According to LDA, RuTi (Pm-3m) has a unit cell dimension a of 3.022 angstrom, a calculated density of 8.965 g/cm^3, an average nearest-neighbor distance of 2.617 angstrom and a shortest interatomic distance of 2.617 angstrom. Experiment gives it a = 3.06 Å. According to PBE, CdSiN2 (R3m) has a unit cell dimension a of 3.169 angstrom, a lattice constant c of 17.31 angstrom, a calculated density of 5.575 g/cm^3, an average nearest-neighbor distance of 1.846 angstrom and a shortest interatomic distance of 1.636 angstrom.